amorphous InGaZnO4 of low density (4.75 g/cm³), In atom (bonded to 5 O and 1 H; to 6 O without the defect; 1.88 Å from the defect) at an O vacancy holding two H (charge 0; as two H on metals; the missing O was bonded to 1 In and 3 Zn; nearest metals Zn at 1.9 Å, In at 2.0 Å, Zn at 2.1 Å, Zn at 2.9 Å and Zn at 3.1 Å) | r2SCAN meta-GGA (remark: such values missed their lab check, which had only other elements; a learned potential made the glass) | ¹¹⁵In quadrupole coupling C_Q (eQV_zz/h): -148 MHz | EFG tensor asymmetry: 0.65
pristine TiN(100), reaction InCp → C5H4In* + H* (by C-H scission, on the surface's metal atoms; InCp = (cyclopentadienyl)indium), 1.16 nm² supercell | r2SCAN+rVV10 (remark: this method missed its lab check on barriers; its electronic state is in doubt) | activation barrier from the adsorbed state: 1.52 eV | ΔE‡ relative to the separated reactants: 0.74 eV
hexagonal ZrP (P63/mmc), r2SCAN structure | r2SCAN + Boltzmann transport with a constant mean free path (remark: this method missed its lab check) | apparent charge-carrier density from the modulus of the mean Hall constant at 295 K: 0.681 ×10²² cm⁻³ | Hall mobility per nm of mean free path at 295 K: 3.67 cm2/V·s
Si nitride Si-N bond cleavage by H₂PO₄⁻ (Si(NHSiH₃)₂F-NHSiH₃ cluster, aqueous phase), 3 extra explicit H2O, [etchant] = 1 M, associative pathway | B3LYP-D4/C-PCM (remark: this method missed its lab check; ωB97M-V's Si-N barriers are far below those from measured etch rates) | free energy rise between the two structures that determine the ωB97M-V barrier (25 °C): 43.9 kJ mol⁻¹
a-SiO₂, 1.4 free OH per square nanometre, ligand transfer O* + CCl4 → O-CCl3* + Cl*, which hands Cl to a top Si atom (originally bonded to 4 O), 1.45 nm² surface cell | RPBE//r2SCAN+rVV10 (remark: not checked against measurements; one patch of a glass that a learned potential made; the site is in a strained three-membered ring; the surface is metastable, as it has a lower form) | E_ads before reaction (negative = bound): 0.35 eV | energy of the product relative to the separated reactants: -0.40 eV
NiCl₂(10-14) carrying one additional NiCl₂ formula unit, reaction Ni(CH3)* + Cl* → NiCl(CH3)(g) at the added Ni atom (originally bonded to 4 Cl), 1.44 nm² surface cell | r2SCAN+rVV10 (remark: not checked against measurements; another spin state is close in energy) | etch product desorption energy: 1.58 eV
dissociative ionization of gaseous NiF(OH) into Ni(OH) + F⁺ + 2 e⁻ by electron impact | PBE0-D3(BJ)//ωB97X-D3(BJ) (remark: not checked against measurements) | 0 K thermochemical threshold energy: 22.49 eV
conversion of surface-bound cyclo[C(CHCH)CHCHCHCHCH] to cyclo[C(CCH)CHCHCHCHCH] by O adatoms, with OH* as co-product, on Mo(110) | optB88-vdW//rev-vdW-DF2 (remark: the same calculation in rev-vdW-DF2 missed its lab check) | activation barrier with respect to the separately adsorbed reactants: 1.96 eV
the gas-phase reaction SiH2I2 + HF → SiH2FI + HI | ωB97M(2)//PBE0-D3(BJ) | ΔH_298K for the reaction: -51.5 kJ mol⁻¹
gaseous RuCp, name: (cyclopentadienyl)ruthenium | ωB97M-V//ωB97X-D3(BJ) (remark: not checked against measurements) | adiabatic ionization potential: 5.74 eV | EA_v: 0.32 eV
V + Y system (two neutral atoms in free space), classical trajectories on the repulsive branch of the lowest potential curve found, at the stated c.m. energy | scalar-relativistic ωB97M-V (remark: not checked against measurements) | diffusion cross section at 100 eV: 3.87 Å² | diffusion cross section at 300 eV: 2.43 Å² | diffusion cross section at 1000 eV: 1.31 Å² | diffusion cross section at 3000 eV: 0.649 Å²
substitutional B on the S site in freestanding 1T-HfS₂ monolayer | dielectric-dependent range-separated hybrid r2SCAN (remark: one charge is never the lowest in HSE06 (negative U); such values missed their lab check) | (-2/-1) defect level above the top of the valence band: 2.47 eV | (-2/-1) defect level below the bottom of the conduction band: 0.58 eV | (-1/-2) charge transition level relative to the vacuum level: -5.02 eV
a free-standing (110) film of 8 cation layers cut from monoclinic (P21/c) Hf0.5Zr0.5O2, Hf and Zr in alternate planes, at -3% biaxial strain, bare | r2SCAN+rVV10 (remark: not checked against measurements) | distance between cation planes 1 and 2, counting from the side with the higher vacuum potential: 1.349 Å | distance between cation planes 2 and 3, counting from the side with the higher vacuum potential: 2.248 Å | distance between cation planes 3 and 4, counting from the side with the higher vacuum potential: 1.514 Å | distance between cation planes 4 and 5, counting from the side with the higher vacuum potential: 2.152 Å | distance between cation planes 5 and 6, counting from the side with the higher vacuum potential: 1.513 Å | distance between cation planes 6 and 7, counting from the side with the higher vacuum potential: 2.245 Å
ruthenium metal (Ru) (P6₃/mmc), unsupported (10-10) film with a thickness of 0.7 nm, made, thickness 6 atomic layers, two Ru-terminated surfaces, each cut 0.78 Å above the underlying layer, T = 300 K, I ∥ [0001] | PBEsol on rescaled r2SCAN geometries (remark: not checked against measurements; functionals differ widely on its moments) | G_ball/W: 13.0 G₀/nm | conductance per unit cross-section in the ballistic limit: 1.44 ×10¹⁵ S/m² | (G_bal/A)/(G_bal/A)_bulk: 0.852 | conductivity normalised by its bulk value at the same constant τ: 0.403
BCl₃ on the bare (111) surface of bixbyite Y₂O₃, coverage 0.52 per nm², reacted: split into BCl2 (on O) and Cl (on Y), 1 B-Cl bond opened | rev-vdW-DF2//r2SCAN+rVV10 (remark: not checked against measurements; other products may be lower) | reactive adsorption energy from the gas (negative if exothermic): -3.89 eV
4H-silicon carbide, Mg at the Si position, quasi-cubic Si site, spin moment 1 μB in charge state -1 and 0 μB in charge state -2 | r2SCAN meta-GGA (remark: this method missed its lab check) | (-2/-1) defect level above the top of the valence band: 0.88 eV | (-2/-1) defect level below the bottom of the conduction band: 1.73 eV
Si₃Ge (P-4m2) doped with 7.5×10²⁰ cm⁻³ phosphorus (2.08% of the Si sites), ordered alloy, periodic array of neutral dopants, site beside 4 Si, at the undoped r2SCAN lattice, site symmetry -42m, no spin-orbit coupling | HSE06 on r2SCAN geometries (remark: not checked against measurements; another form is close in energy, and other methods may prefer it) | change in VBM energy due to doping, with the host atom cores as reference: -0.054 eV | Bloch character retained by the valence band edge: 99 % | P-projected weight of the valence-band edge: 1.3 % | doping-induced conduction band edge shift (aligned at the host cores): -0.054 eV | conduction-band-edge spectral weight after doping: 100 % | phosphorus character of the conduction band edge: 1.1 %
CdCl2-type cobalt(II) chloride | rev-vdW-DF2 (remark: not checked against measurements; open d shells are described poorly without a U) | ΔHf: -0.71 eV/atom [expt.: formation enthalpy = -313 kJ/mol (298 K, assessed thermochemical data)]
splitting of Al(C₂H₅)Br₂* into AlBr₂* and C₂H₅* on the Al₃Ta(110) surface with aluminum as the outermost layer | RPBE//rev-vdW-DF2 (remark: this method puts whole depositions too far uphill) | ΔEr (each adsorbed species calculated separately): 0.44 eV
2H-tungsten diselenide, Cl at the Se position | DD-RSH-CAM (remark: not converged with the cell's size; this method missed its lab check on levels) | emission FWHM at room temperature for hole capture in charge state 0: 0.24 eV
gas-phase reaction SiH3OCH(CH2N(CH3)2)(CH3) → CH3N(CH3)CH2C(CH3)O + SiH4 | transition-state theory on r2SCAN-D4//PBE0-D3(BJ) with Lindemann falloff (remark: the same calculation in ωB97M-V missed its lab check on main-group rates) | lg(k/s⁻¹) at 300 °C in 100 Pa of N₂: -8.8
Zr(OEt)4 adsorbed on hydroxylated α-Al2O3(0001), with 15.3 bridging OH per nm², adsorbed without dissociation, 0.73/nm² | ωB97M-V//r2SCAN+rVV10 (remark: not checked against measurements; counts from the monomer, though the vapour can be largely dimers) | E_slab+ads − E_slab − E_ads,free: -2.00 eV
Y,Nb-codoped polar orthorhombic ZrO₂ (Pca2₁) with 6.25% Y and 6.25% Nb on the cation sites, (001) layer biaxially strained by 0%, one Zr₂₈Y₂Nb₂O₆₄ quasirandom cell, no configurational averaging | r2SCAN+rVV10 (remark: not checked against measurements) | a-axis lattice constant: 5.276 Å | unit-cell dimension along the b axis: 5.069 Å | c-axis lattice parameter: 5.092 Å
silicon (Si), substitutional C atom complexed with a N interstitial defect, charge 0, spin 1/2, about C1 symmetry, nucleus: Si with 1 N at 1.79 Å and 3 Si at 2.33 to 2.45 Å, 3.05 Å from the atom with the most spin | DD-PBE0 on HSE06 geometries | ∫(ρ↑ − ρ↓) dV over the atom's Voronoi cell: 0.016 electrons
Si-O bond cleavage in SiF₃-OH by H₃PO₄ in aqueous solution, 3 extra explicit H2O, [etchant] = 1 M, associative pathway | LC-ωPBE-D3(BJ)/SMD//B3LYP-D4 (remark: this method missed its lab check) | G(reactant complex) − G(separated reactants) at 25 °C: 16.6 kJ mol⁻¹ | Gibbs free energy of the first intermediate (adduct) relative to the separated reactants at 25 °C: 8.0 kJ mol⁻¹ | ΔG_TS2 relative to the free reactants (Si-O bond forming, T = 25 °C): 30.0 kJ mol⁻¹ | second-intermediate free energy referenced to the free reactants (adduct, 25 °C): 17.0 kJ mol⁻¹ | ΔG(separated reactants → adduct IM3) at 25 °C: 8.8 kJ mol⁻¹ | relative Gibbs energy of TS4 (Si-O bond breaking, 25 °C, separated reactants set to zero): 34.3 kJ mol⁻¹
SnO₂ (P42/mnm) doped on the O site at an atomic ratio Cl/(Cl + O) = 1.56% (8.6×10²⁰ cm⁻³), periodically arranged neutral dopants, cell fixed to the undoped r2SCAN one, site point group mm2, spin-orbit interaction omitted | HSE06 on r2SCAN geometries (remark: this method missed its lab check; another form is close in energy, and other methods may prefer it) | computed electron-induced band gap change in the pristine host (jellium model, equal carrier density): -0.086 eV | increase in the optical gap ΔEg,opt (undoped host, equal electron density in jellium): 1.238 eV | optical mass of the pristine host at the same free-electron density with compensating jellium: 0.354 m_e | bare plasma frequency ωp of the dopant-free host with equally many electrons in jellium: 1.83 eV
SiBr₃I adsorbed on Si-terminated t-WSi₂(112) | rev-vdW-DF2 (remark: this method missed its lab check on binding energies; an adsorbate has partly split) | Gibbs adsorption energy within the harmonic approximation at 200 °C and 10 Pa: 0.14 eV | Gibbs adsorption energy within the harmonic approximation at 300 °C and 10 Pa: 0.39 eV | Gibbs adsorption energy within the harmonic approximation at 400 °C and 10 Pa: 0.63 eV
gaseous SnH2(NCMe), name: (acetonitrile)dihydridotin | binary-encounter-Bethe (BEB) theory on Hartree-Fock orbitals with an ωB97M-V threshold (remark: not checked against measurements) | total electron ionization cross section at 50 eV: 11.5 Å² | total electron ionization cross section at 70 eV: 11.6 Å² | total electron ionization cross section at 100 eV: 10.8 Å² | total electron ionization cross section at 200 eV: 8.13 Å² | total electron ionization cross section at 500 eV: 4.61 Å² | total electron ionization cross section at 1000 eV: 2.76 Å²
a Si vacancy near the interface of SiO2 on 4H-SiC(11-20), 6.8 Å into the 4H-SiC from interface 2, at a site bonded to 4 C | r2SCAN meta-GGA (remark: one site in one model; the same calculation in HSE06 missed its lab check) | effective U for charge state -2: 0.27 eV | effective U for charge state -3: 0.50 eV
NO(ads) → N(ads) + O(ads) on Ir(111) with 9.7 O atoms per nm² preadsorbed, surface cell area 1.03 nm² | r2SCAN+rVV10//rev-vdW-DF2 (remark: not checked against measurements; the layer rearranges into a higher form than its reference, and a lower one may exist; the search may have missed a lower arrangement of the layer) | ΔEr (each adsorbed species calculated separately): 0.70 eV
the gas-phase dissociation C2HF⁺ → C2H⁺ + F, parent molecule: fluoroacetylene | ωB97M-V//ωB97X-D3(BJ) (remark: not checked against measurements) | dissociation energy D_0: 6.19 eV
Cr + Te system (two neutral atoms in free space), lowest electronic state found, classical scattering, repulsive part of the potential, Te projectile on a stationary Cr target, lab-frame energy | scalar-relativistic r2SCAN (remark: not checked against measurements) | Sn(E = 345 eV): 659 eV Å² | Sn(E = 1036 eV): 1220 eV Å² | Sn(E = 3454 eV): 2100 eV Å² | Sn(E = 10362 eV): 3290 eV Å²